With r²SCAN, we obtain for Zn4TaNbO9 (P3c1) a density of 6.850 g/cm³, a mean distance to the nearest neighbour of 1.948 Å, a lattice constant a of 5.182 Å, a lattice constant c of 14.16 Å and a mean distance from the Zn site to its 6 nearest neighbours of 2.138 Å. With PBEsol, we obtain for TiWMo2Co12 (P-6m2) a density of 10.64 g/cm³, a mean distance to the nearest neighbour of 2.442 Å, a lattice constant a of 5.029 Å, a lattice constant c of 8.060 Å and a mean distance from the Ti site to its 12 nearest neighbours of 2.521 Å. Calculations on In3Ga2P3Sb2 (Imm2) with r²SCAN yield a density of 5.077 g/cm³, a mean distance to the nearest neighbour of 2.554 Å, a lattice constant a of 4.220 Å, a lattice constant b of 4.244 Å, a lattice constant c of 29.97 Å and a mean distance from the P site to its 4 nearest neighbours of 2.511 Å. Calculations on LuCu6Se8 (Fm-3m) with r²SCAN yield a density of 5.039 g/cm³, a mean distance to the nearest neighbour of 2.451 Å, a lattice constant a of 11.61 Å and a mean distance from the Se site to its 3 nearest neighbours of 2.422 Å. With HSE06, we obtain for Ag2CdSiS3Te (P1) a density of 4.874 g/cm³ and a mean distance to the nearest neighbour of 2.339 Å. In the lab, NaWF6 (Fm-3m) shows a = 8.18 Å (powder X-ray diffraction). Calculations on NaWF6 (Fm-3m) with r²SCAN yield a density of 3.729 g/cm³, a mean distance to the nearest neighbour of 1.948 Å, a lattice constant a of 8.298 Å and a mean distance from the W site to its 6 nearest neighbours of 1.906 Å. With r²SCAN, we obtain for Si7C (Pm) a density of 2.503 g/cm³, a mean distance to the nearest neighbour of 2.136 Å, a lattice constant a of 6.034 Å, a lattice constant b of 3.622 Å, a lattice constant c of 6.334 Å and a β of the conventional cell of 90.40 °. Calculations on GeSi5 (P3m1) with r²SCAN yield a density of 2.877 g/cm³, a mean distance to the nearest neighbour of 2.365 Å, a lattice constant a of 3.853 Å, a lattice constant c of 19.12 Å and a mean distance from the Ge site to its 4 nearest neighbours of 2.385 Å. Calculations on Ca2CeAgS4 (P2/m) with PBEsol yield a density of 4.310 g/cm³, a mean distance to the nearest neighbour of 2.776 Å, a lattice constant a of 6.733 Å, a lattice constant b of 3.999 Å, a lattice constant c of 6.941 Å and a β of the conventional cell of 109.8 °. Calculations on HfCuSiP (P4/nmm) with r²SCAN yield a density of 8.416 g/cm³, a mean distance to the nearest neighbour of 2.504 Å, a lattice constant a of 3.548 Å, a lattice constant c of 9.438 Å and a mean distance from the Hf site to its 12 nearest neighbours of 2.864 Å. With r²SCAN, we obtain for CdPbSeTe (P4/nmm) a density of 7.370 g/cm³, a mean distance to the nearest neighbour of 2.780 Å, a lattice constant a of 4.468 Å, a lattice constant c of 11.88 Å and a mean distance from the Pb site to its 6 nearest neighbours of 3.160 Å. Calculations on EuOH (R-3m) with PBEsol yield a density of 7.080 g/cm³, a mean distance to the nearest neighbour of 2.301 Å, a lattice constant a of 3.823 Å, a lattice constant c of 18.79 Å and a mean distance from the H site to its 10 nearest neighbours of 2.551 Å. With HSE06, we obtain for SrTe3 (P-421m) a density of 5.889 g/cm³, a mean distance to the nearest neighbour of 2.971 Å, a lattice constant a of 7.874 Å, a lattice constant c of 4.278 Å and a mean distance from the Te site to its first shell of neighbours of 2.784 Å. With HSE06, we obtain for Ag3TlZrS4 (P-43m) (biaxial ε_∥ = +1%, (001) plane) a density of 4.875 g/cm³, a mean distance to the nearest neighbour of 2.564 Å, a shortest distance from Ag to its first shell of neighbours of 2.641 Å, a longest distance from Ag to its first shell of neighbours of 2.656 Å and a strain normal to the (001) plane of -0.732 %. Calculations on Co6PdGe4 (P3m1) with PBEsol yield a density of 9.011 g/cm³, a mean distance to the nearest neighbour of 2.330 Å, a lattice constant a of 3.941 Å, a lattice constant c of 10.28 Å and a mean distance from the Pd site to its 11 nearest neighbours of 2.625 Å. With r²SCAN+D3(BJ), we obtain for C28H14I2N4 (P-1) a density of 2.059 g/cm³, a mean distance to the nearest neighbour of 1.216 Å, a lattice constant a of 7.424 Å, a lattice constant b of 8.136 Å, a lattice constant c of 9.633 Å and a mean distance from the I site to its first shell of neighbours of 2.086 Å. With PBEsol, we obtain for NbRu2Li (Fm-3m) a density of 9.117 g/cm³, a mean distance to the nearest neighbour of 2.614 Å, a lattice constant a of 6.037 Å and a mean distance from the Li site to its 8 nearest neighbours of 2.614 Å. Calculations on BaPdSb (P6_3/mmc) with r²SCAN yield a density of 6.693 g/cm³, a mean distance to the nearest neighbour of 2.980 Å, a lattice constant a of 4.598 Å, a lattice constant c of 9.904 Å and a mean distance from the Ba site to its 12 nearest neighbours of 3.630 Å. With PBEsol, we obtain for Ti4CrFe3 (P4/mmm) a density of 6.716 g/cm³, a mean distance to the nearest neighbour of 2.538 Å, a lattice constant a of 2.931 Å, a lattice constant c of 11.83 Å and a mean distance from the Fe site to its 8 nearest neighbours of 2.538 Å. With r²SCAN, we obtain for Au2In2Sn (P3m1) a density of 10.06 g/cm³, a mean distance to the nearest neighbour of 2.822 Å, a lattice constant a of 4.408 Å, a lattice constant c of 7.280 Å and a mean distance from the Sn site to its 6 nearest neighbours of 2.970 Å. Calculations on CsInZnF6 (P312) with PBEsol yield a density of 4.154 g/cm³, a mean distance to the nearest neighbour of 2.155 Å, a lattice constant a of 5.555 Å, a lattice constant c of 6.389 Å and a mean distance from the In site to its 6 nearest neighbours of 2.090 Å. With HSE06, we obtain for Cu3VSSe3 (R3m) a density of 4.803 g/cm³, a mean distance to the nearest neighbour of 2.274 Å, a lattice constant a of 7.853 Å, a lattice constant c of 9.916 Å and a mean distance from the Cu site to its 4 nearest neighbours of 2.387 Å. Calculations on Ba2Sr2TiGeS8 (Pm) with HSE06 yield a density of 3.620 g/cm³, a mean distance to the nearest neighbour of 2.468 Å, a lattice constant a of 6.835 Å, a lattice constant b of 6.786 Å, a lattice constant c of 8.608 Å and a β of the conventional cell of 108.2 °. With rev-vdW-DF2, we obtain for Mn2MoS4Se2 (P3m1) a density of 5.052 g/cm³, a mean distance to the nearest neighbour of 2.368 Å, a lattice constant a of 3.164 Å, a lattice constant c of 18.66 Å and a mean distance from the Mn site to its 6 nearest neighbours of 2.295 Å. With HSE06+D3, we obtain for FeO4 (I-42m) a density of 2.552 g/cm³, a mean distance to the nearest neighbour of 1.571 Å, a lattice constant a of 4.409 Å, a lattice constant c of 8.024 Å and a mean distance from the Fe site to its 4 nearest neighbours of 1.571 Å. Calculations on Pd6NiAl (P4/mmm) with r²SCAN yield a density of 10.57 g/cm³, a mean distance to the nearest neighbour of 2.717 Å, a lattice constant a of 5.443 Å, a lattice constant c of 3.840 Å and a mean distance from the Al site to its 12 nearest neighbours of 2.720 Å. Calculations on V2MoIr9 (P4/mmm) with r²SCAN yield a density of 19.02 g/cm³, a mean distance to the nearest neighbour of 2.693 Å, a lattice constant a of 3.829 Å, a lattice constant c of 11.48 Å and a mean distance from the Mo site to its 12 nearest neighbours of 2.717 Å. With HSE06, we obtain for MgHgBe2Te4 (R3m) a density of 5.564 g/cm³, a mean distance to the nearest neighbour of 2.566 Å, a lattice constant a of 4.257 Å, a lattice constant c of 42.97 Å and a mean distance from the Be site to its 4 nearest neighbours of 2.530 Å. Calculations on CoPdSi (P4/nmm) with r²SCAN yield a density of 7.929 g/cm³, a mean distance to the nearest neighbour of 2.328 Å, a lattice constant a of 3.863 Å, a lattice constant c of 5.429 Å and a mean distance from the Co site to its 4 nearest neighbours of 2.253 Å. Calculations on V2Sn (Cmcm) with r²SCAN yield a density of 7.757 g/cm³, a mean distance to the nearest neighbour of 2.625 Å, a lattice constant a of 3.331 Å, a lattice constant b of 12.82 Å, a lattice constant c of 4.424 Å and a mean distance from the Sn site to its 14 nearest neighbours of 2.942 Å. Calculations on In3Al2BAs6 (P3m1) with r²SCAN yield a density of 4.919 g/cm³, a mean distance to the nearest neighbour of 2.425 Å, a lattice constant a of 4.076 Å, a lattice constant c of 20.14 Å and a mean distance from the As site to its first shell of neighbours of 2.498 Å. Calculations on Sr2Rh2Ru (Immm) with PBEsol yield a density of 7.349 g/cm³, a mean distance to the nearest neighbour of 2.779 Å, a lattice constant a of 4.206 Å, a lattice constant b of 5.403 Å, a lattice constant c of 9.587 Å and a mean distance from the Ru site to its 4 nearest neighbours of 2.538 Å.